Calculated properties

compound	space group	system	method	result	measured
rock-salt tantalum carbide	-	uniaxially strained by +2.4% along [001]	DFT-PBEsol	ρ_calc 14.40 g cm⁻³; mean nearest-neighbour (NN) spacing 2.212 angstrom; minimum first-shell coordination distance d_min of Ta 2.212 angstrom; longest Ta bond length in the first coordination shell 2.273 angstrom; ⟨ε⊥⟩ -0.363 %	unstrained TaC (Fm-3m): density 14.48 g/cm³ (theoretical (fully dense))
rock-salt barium telluride	-	+1% isotropic strain within the (110) plane	DFT-PBEsol	ρ_calc 5.180 g cm⁻³; mean nearest-neighbour (NN) spacing 3.479 angstrom; minimum first-shell coordination distance d_min of Te 3.479 angstrom; longest Te bond length in the first coordination shell 3.509 angstrom; εzz (z normal to the (110) plane) -0.752 %	unstrained BaTe (Fm-3m): density 5.13 g/cm³ (298 K)
ordered Nb₀.₅Ta₀.₅Mo	Fm3̄m, #225	-	DFT-PBEsol	ρ_calc 11.86 g cm⁻³; mean nearest-neighbour (NN) spacing 2.767 angstrom; a 6.390 angstrom; ⟨d⟩ from the Ta site to its 8 NNs 2.767 angstrom	-
MgTi₃B₈	P6/mmm, #191	-	DFT-PBEsol	ρ_calc 4.100 g cm⁻³; mean nearest-neighbour (NN) spacing 1.946 angstrom; a 6.064 angstrom; cell length c 3.235 angstrom; average distance from Mg to its 12 nearest neighbors 2.400 angstrom; average distance from Ti to its 12 nearest neighbors 2.378 angstrom	-
Pt₂Si₃	P3̄m1, #164	-	DFT-PBEsol	ρ_calc 9.972 g cm⁻³; mean nearest-neighbour (NN) spacing 2.468 angstrom; a 3.968 angstrom; cell length c 5.793 angstrom; Si-site bond distance averaged over the first neighbor shell 2.761 angstrom	-
WGeV	I4mm, #107	-	DFT-PBEsol	ρ_calc 11.96 g cm⁻³; mean nearest-neighbour (NN) spacing 2.638 angstrom; a 3.210 angstrom; cell length c 8.286 angstrom; ⟨d⟩ from the V site to its 10 NNs 2.672 angstrom	-
cubic aluminum phosphide	-	+3% isotropic strain within the (001) plane	DFT-PBEsol	ρ_calc 2.292 g cm⁻³; mean nearest-neighbour (NN) spacing 2.391 angstrom; minimum first-shell coordination distance d_min of P 2.391 angstrom; longest P bond length in the first coordination shell 2.391 angstrom; εzz (z normal to the (001) plane) -3.230 %	unstrained AlP (F-43m): density 2.38 g/cm³ (298 K)
ordered K₀.₂₅Na₀.₇₅I	Pm3̄m, #221	-	DFT-PBEsol	ρ_calc 3.583 g cm⁻³; mean nearest-neighbour (NN) spacing 3.292 angstrom; a 6.584 angstrom; average distance from Na to its 6 nearest neighbors 3.292 angstrom; average distance from K to its 6 nearest neighbors 3.292 angstrom	-
YCdPb	F4̄3m, #216	-	DFT-PBEsol	ρ_calc 8.113 g cm⁻³; mean nearest-neighbour (NN) spacing 3.006 angstrom; a 6.942 angstrom; ⟨d⟩ from the Cd site to its 8 NNs 3.006 angstrom	-
cubic trivanadium silicide	-	-	DFT-r2SCAN	ρ_calc 5.853 g cm⁻³; mean nearest-neighbour (NN) spacing 2.410 angstrom; a 4.682 angstrom; ⟨d⟩ from the Si site to its 12 NNs 2.617 angstrom	density 5.74 g/cm³ (cubic), a = 4.72 Å (powder)
zinc-blende ZnSe	F4̄3m, #216	-	DFT-PBEsol	ρ_calc 5.341 g cm⁻³; mean nearest-neighbour (NN) spacing 2.443 angstrom; a 5.641 angstrom; ⟨d⟩ from the Se site to its 4 NNs 2.443 angstrom	density 5.2 g/cm³, a = 5.667 Å (cubic)
TaSbS₂	P6̄m2, #187	-	DFT-r2SCAN	ρ_calc 7.295 g cm⁻³; mean nearest-neighbour (NN) spacing 2.544 angstrom; a 3.346 angstrom; cell length c 8.610 angstrom; ⟨d⟩ from the Sb site to its 2 NNs 2.766 angstrom	-
NbWCo₆	P6̄m2, #187	-	DFT-PBEsol	ρ_calc 11.56 g cm⁻³; mean nearest-neighbour (NN) spacing 2.455 angstrom; a 5.070 angstrom; cell length c 4.066 angstrom; ⟨d⟩ from the Nb site to its 12 NNs 2.543 angstrom	-
ordered BeTe₀.₂₅S₀.₇₅	P4̄3m, #215	-	DFT-PBEsol	ρ_calc 3.366 g cm⁻³; mean nearest-neighbour (NN) spacing 2.163 angstrom; a 5.042 angstrom; average distance from Te to its 4 nearest neighbors 2.330 angstrom; average distance from S to its 4 nearest neighbors 2.139 angstrom	-
Hf₂ZrC₂N	P3̄m1, #164	-	DFT-PBEsol	ρ_calc 11.07 g cm⁻³; mean nearest-neighbour (NN) spacing 2.275 angstrom; a 3.251 angstrom; cell length c 7.971 angstrom; ⟨d⟩ from the Zr site to its 6 NNs 2.337 angstrom	-
ZrInN₂	P4/nmm, #129	SL with (m, n) = (2, 2)	DFT-PBEsol	ρ_calc 7.934 g cm⁻³; mean nearest-neighbour (NN) spacing 2.277 angstrom; a 3.218 angstrom; cell length c 9.461 angstrom; average distance from Zr to its 6 nearest neighbors 2.307 angstrom; average distance from In to its 6 nearest neighbors 2.306 angstrom	-
C15 LaRu2	Fd-3m	-	DFT-PBEsol	ρ_calc 10.32 g cm⁻³; mean nearest-neighbour (NN) spacing 2.841 angstrom; a 7.599 angstrom; ⟨d⟩ from the Ru site to its 6 NNs 2.687 angstrom	a = 7.702 Å (experimental value quoted from Compton and Matthias)
WGeSi	Fdd2, #43	-	DFT-r2SCAN	ρ_calc 11.08 g cm⁻³; mean nearest-neighbour (NN) spacing 2.624 angstrom; a 4.662 angstrom; cell length b 9.046 angstrom; cell length c 8.088 angstrom; ⟨d⟩ from the W site to its 10 NNs 2.671 angstrom	-
MgZnAl₄O₈	F4̄3m, #216	-	DFT-PBEsol	ρ_calc 4.067 g cm⁻³; mean nearest-neighbour (NN) spacing 1.923 angstrom; a 8.102 angstrom; average distance from Mg to its 4 nearest neighbors 1.944 angstrom; average distance from Zn to its 4 nearest neighbors 1.951 angstrom	-
ordered Ba₀.₇₅Sr₀.₂₅O	Pm3̄m, #221	-	DFT-PBEsol	ρ_calc 5.900 g cm⁻³; mean nearest-neighbour (NN) spacing 2.707 angstrom; a 5.413 angstrom; average distance from Sr to its 6 nearest neighbors 2.707 angstrom; average distance from Ba to its 6 nearest neighbors 2.707 angstrom	-
Au₂AgSn	P6̄m2, #187	-	DFT-PBEsol	ρ_calc 12.18 g cm⁻³	-
Mg₃PbS₄	Pm3̄m, #221	-	DFT-r2SCAN	ρ_calc 4.159 g cm⁻³; mean nearest-neighbour (NN) spacing 2.732 angstrom; a 5.463 angstrom; average distance from Pb to its 6 nearest neighbors 2.732 angstrom; average distance from Mg to its 6 nearest neighbors 2.732 angstrom	-
Cd2ZnS3	I-4m2	-	DFT-PBEsol	ρ_calc 4.686 g cm⁻³; mean nearest-neighbour (NN) spacing 2.431 angstrom; a 3.990 angstrom; cell length c 17.20 angstrom; ⟨d⟩ from the S site to its 4 NNs 2.459 angstrom	-
Zr₂NbCN₂	I4mm, #107	-	DFT-PBEsol	ρ_calc 7.497 g cm⁻³; mean nearest-neighbour (NN) spacing 2.229 angstrom; a 3.203 angstrom; cell length c 13.61 angstrom; ⟨d⟩ from the Zr site to its 6 NNs 2.272 angstrom	-